Task: estimate the r²SCAN+rVV10 result for C44H28LiN4 [P-1].
Answer: net magnetization 0.00 μB/atom

Q: What does r²SCAN with HSE06 band edges give for Al on Zr's site in Ba2Zr7O16 [R-3] (site 18f at 0.0 0.37 0.88, in the growth that favours it most) (remark: further charges may be stable)?
A: The formation energy (EF = Eg/2) is 0.88 eV.

Task: estimate the HSE06 + spin-orbit coupling result for electrons in As2Te2Se [R-3m].
Answer: maximum power factor divided by relaxation time at 600 K 80 ×10¹⁰ W/(m K² s) and maximum power factor divided by relaxation time at 900 K 140 ×10¹⁰ W/(m K² s)

Task: estimate the HSE06 + spin-orbit coupling result for AgCuIn2Se4 [I-4].
Answer: intrinsic a-axis conductivity normalised by the relaxation time τ at 600 K 0.0023 ×10¹⁸ per Ω m s, intrinsic a-axis conductivity normalised by the relaxation time τ at 900 K 0.052 ×10¹⁸ per Ω m s, intrinsic σ/τ along c at 600 K 0.0023 ×10¹⁸ per Ω m s and intrinsic σ/τ along c at 900 K 0.050 ×10¹⁸ per Ω m s

Q: What does r²SCAN+U give for InW2O2F6 [Cm, #8]?
A: The μ0M is 0.21 T and the DOS spin polarization at EF is 100 %.

Q: What does r2SCAN give for Mg2MnTcN4 [P2]?
A: The effective mass of holes at 2° to the a-axis is 0.41 mₑ, the mh* along b is 1.2 mₑ and the hole effective mass mh* at 2° from the (001) normal is 1.8 mₑ.

Q: What does r2SCAN give for Ca3AuGa2 [Cmmm]?
A: The main component Vzz of the EFG tensor at Au is 2.86 ×10²¹ V/m², the asymmetry parameter η of the Au EFG tensor is 0.45, the Au quadrupolar coupling magnitude is 37.9 MHz and the highest-frequency Au NQR line is 19.6 MHz.

Q: What does r2SCAN give for Cr3Mn3B8 (chromium manganese boride) [Pmm2, #25]?
A: The bulk modulus is 236 GPa and the universal anisotropy index A^U is 0.10.

Task: estimate the r²SCAN + spin-orbit coupling result for VCrRh6 [P-6m2].
Answer: magnetocrystalline anisotropy energy per unit volume 0.28 MJ/m³ and MCA energy 0.19 meV per magnetic atom

Task: estimate the r²SCAN+rVV10 shifted to the HSE06 gap result for Cs2NaAmI6 [Fm-3m].
Answer: absorption coefficient at 589 nm from direct transitions 9.7 per μm and ideal solar cell efficiency for a 0.5 μm thick absorber with direct absorption only 22.7 %

Q: What does r2SCAN give for 197Au Mössbauer spectroscopy of Ca-Pt-Au compound Ca4PtAu [P4/mmm, #123]?
A: The gold quadrupole splitting Δ is -0.33 mm/s, the main component Vzz of the EFG tensor at Au is -3.11 ×10²¹ V/m² and the asymmetry parameter η of the Au EFG tensor is 0.00.

Q: What does r2SCAN give for Ca3SnF2 (calcium tin fluoride) [Cmcm, #63]?
A: The h⁺ polaron eff. mass is 2.8 mₑ.

Q: What does r2SCAN give for Ba3Np2O4N3 [P-1, #2]?
A: The net magnetization is 0.00 μB/atom.

Q: What does r2SCAN give for LiBa3Ir2O9 [P63/mmc]?
A: The paramagnetic Curie temperature θp is -117 K.

Q: What does r2SCAN give for β-calcium tetraborate?
A: The conduction-band polaron mass is 11 mₑ.

Task: estimate the MS2 result for the Ni-Sn compound Ni3Sn4 [C2/m, #12].
Answer: heat of formation -0.26 eV per atom
In the lab, it shows a formation enthalpy of -168 kJ/mol.

Task: estimate the r2SCAN result for 193Ir Mössbauer spectroscopy of La2Fe3IrGe4 (lanthanum iron iridium germanide) [P-4m2, #115].
Answer: iridium quadrupole splitting Δ -0.15 mm/s, main component Vzz of the EFG tensor at Ir -0.84 ×10²¹ V/m² and asymmetry parameter η of the Ir EFG tensor 0.90

Q: What does r²SCAN + spin-orbit coupling give for MnTiS3 (manganese titanium sulfide) [R-3, #148]?
A: The orbital moment of Mn for c-axis magnetisation is 0.004 μB and the orbital magnetic moment of manganese with spins along the a axis is 0.005 μB.

Q: What does r²SCAN + spin-orbit coupling give for the Nb-Fe-Pd compound Nb2FePd9 [P4/mmm, #123]?
A: The Nb orbital magnetic moment (spin quantization axis along b) is -0.003 μB, the Fe orbital magnetic moment (spin quantization axis along b) is 0.074 μB and the orbital moment of Fe for c-axis magnetisation is 0.054 μB.

Task: estimate the r2SCAN result for Ba2RhRuO6 [C2/m].
Answer: magnetic Curie temperature 133 K, magnetic transition temperature from mean-field theory (MFT) 171 K, paramagnetic Curie temperature θp 171 K, spin-wave exchange stiffness D 127 meV Å² and micromagnetic exchange constant 1.2 pJ/m

Q: What does HSE06 + spin-orbit coupling give for Cd2GeAs4 [Pnma]?
A: The undoped a-axis Seebeck coefficient at room temperature is -617 μV/K.

Task: estimate the r2SCAN result for PtZr6Cl15 (platinum zirconium chloride) [Im-3m, #229].
Answer: magnetic Curie temperature 18 K

Task: estimate the r²SCAN with HSE06 band edges result for Mg(Ga) in beta-sodium gallate (Δμ at the growth limit of lowest defect ΔHf) (remark: further charges may be stable).
Answer: formation energy (EF = Eg/2) 1.16 eV

Q: What does r²SCAN+rVV10 with HSE06 band edges give for a Fm-3m PbSe(100)/P4_2/mnm SnO2(100) stack (remark: this method missed its lab check)?
A: The Ec(film) - Ec(substrate) is 0.91 eV.

Q: What does r²SCAN + spin-orbit coupling give for holes in C8H4K2O4 [P21/c] (remark: The holes are so heavy that they may hop rather than move in bands, which the calculation assumes)?
A: The maximum power factor divided by relaxation time at room temperature is 7.5 ×10¹⁰ W/(m K² s), the maximum power factor divided by relaxation time at 600 K is 8.3 ×10¹⁰ W/(m K² s) and the maximum power factor divided by relaxation time at 900 K is 8.4 ×10¹⁰ W/(m K² s).

Q: What does r2SCAN give for the Ba-Au-In compound Ba3AuIn3 [C2/m, #12]?
A: The main component Vzz of the EFG tensor at Au is -25.5 ×10²¹ V/m², the asymmetry parameter η of the Au EFG tensor is 0.46, the Au quadrupolar coupling magnitude is 338 MHz and the highest-frequency Au NQR line is 175 MHz.

Task: estimate the r2SCAN result for Sr2IrPtN (strontium iridium platinum nitride) [P4/mmm, #123].
Answer: main component Vzz of the EFG tensor at Ir -63.1 ×10²¹ V/m² and asymmetry parameter η of the Ir EFG tensor 0.00

Task: estimate the r²SCAN + spin-orbit coupling result for MnAl2Si [P63/mmc].
Answer: μ_orb of Mn (spins ∥ [120]) 0.006 μB and orbital magnetic moment of manganese with spins along the a axis 0.007 μB

Task: estimate the r2SCAN result for the Fe-Ni-Al compound FeNiAl5 [Amm2, #38].
Answer: average Bader charge of Fe -4.94 e

Task: estimate the HSE06 result for Ag(Ta) in melt-quenched amorphous Ta28.57O71.43 (site average) (remark: this method missed its lab check; a learned potential made the glass; only 3 of 6 sites gave a value).
Answer: unrelaxed charge transition level from E_VBM, -2 → -3 in the -2 geometry 3.50 eV and Ec − E_vert(-2→-3) 1.43 eV

Q: What does r2SCAN give for the Cr-Co-Pt compound CrCoPt2 [I4/mmm, #139]?
A: The highest-frequency Co NQR line is 7.94 MHz, the main component Vzz of the EFG tensor at Pt is 5.72 ×10²¹ V/m² and the asymmetry parameter η of the Pt EFG tensor is 0.36.

Task: estimate the r2SCAN result for La2ScAgO (lanthanum scandium silver oxide) [P4/mmm, #123] (remark: metallic, and in good metals electrons carry most of the heat).
Answer: B/G 2.52, speed of longitudinal sound waves 4.07 km/s, transverse acoustic velocity 2.07 km/s, average speed of sound 2.32 km/s, T_Debye 242 K and lower limit of lattice thermal conductivity 0.56 W/(m·K)